When YZr3 (P4/mmm) is calculated with HSE12, the lowest zone-center optical phonon frequency (negative if imaginary) is 76.78 cm-1.

We ran BLYP on tetragonal ordered CsBa0.5Sr0.5Bi (P-4m2) and found that its volume is 57.3 Å3/atom.

When trigonal F6LiRu (P312) (+2.4% biaxial strain in the (0001) plane) is calculated with r2SCAN meta-GGA, the net spin moment is 0.38 Bohr magnetons per atom.

When monoclinic Br2ClSi (C2/m) (at 0.5 GPa) is calculated with HSE06+D3, the lowest zone-center optical phonon frequency (negative if imaginary) is 19.32 cm-1.

In experiments on unstrained B2Ru (Pmmn), the band gap is 0 eV (a metal, no gap). When orthorhombic B2Ru (+1% biaxial strain in the (010) plane) is calculated with DFT-LDA, the calculated energy band gap is 0.00 eV.

We ran vdW-DF3-opt1 on tetragonal TeZr (P4/nmm) (+2.4% biaxial strain in the (001) plane, other dimensions held) (remark: doubtful) and found that its lowest zone-center optical phonon frequency (negative if imaginary) is 42.31 cm-1.

When orthorhombic GaIn2N4Y (Pmm2) is calculated with r2SCAN meta-GGA, the CBM effective mass is 0.16 m_0.

When tetragonal AlBN2 (P-4m2) (+1.5% biaxial strain in the (110) plane, other dimensions held) is calculated with r2SCAN meta-GGA (remark: without LO-TO splitting), the highest Γ-point phonon frequency is 927 cm-1.